{"formula": "GaSrBa", "sg": "#216", "xc": "HISS", "DOS near EF (about ±0.2 eV) [states/eV per atom]": 1.171, "average vF [10⁵ m/s]": 2.423, "G_VRH [GPa]": 9.31, "Young's modulus (Voigt–Reuss–Hill average) [GPa]": 24.00, "second-order elastic constant C11 [GPa]": 41.23, "second-order elastic constant C12 [GPa]": 7.84}
{"formula": "KBC", "sg": "#194", "xc": "vdW-DF3-opt1", "formation enthalpy [eV/atom]": 0.10}
{"formula": "CoNiCd2", "sg": "P4/mmm", "xc": "PET-OMat-S (machine-learned potential)", "cell volume per atom [Å³/atom]": 15.3}
{"formula": "Sn2NiBaGe", "sg": "#107", "case": "fixed SrNiSn2Ge cell", "xc": "PBEsol", "intrinsic resistivity at 300 K [micro-ohm cm]": 20.5}
{"formula": "Al3Cu4Ru", "sg": "#156", "xc": "PBEsol", "bulk modulus K [GPa]": 142}
{"formula": "B1 SrSe", "case": "-2.4% isotropic strain within the (001) plane", "xc": "mBEEF", "cell volume per atom [Å³/atom]": 30.2, "expt.": "unstrained SrSe (Fm-3m): volume 30.23 Å³/atom (diffraction)"}
{"formula": "CaGe3S4", "sg": "Pm", "xc": "r²SCAN+rVV10", "Hill-averaged Poisson ratio": 0.233, "polycrystalline longitudinal sound velocity [km/s]": 4.671, "transverse acoustic velocity vT in polycrystalline form [km/s]": 2.756, "Debye temperature from elastic wave velocities [K]": 331.1}
{"formula": "BiZnI", "sg": "#63", "case": "-0.8% uniaxial deformation along [001]", "xc": "r²SCAN+D3(BJ)-ATM", "cell volume per atom [Å³/atom]": 36.0}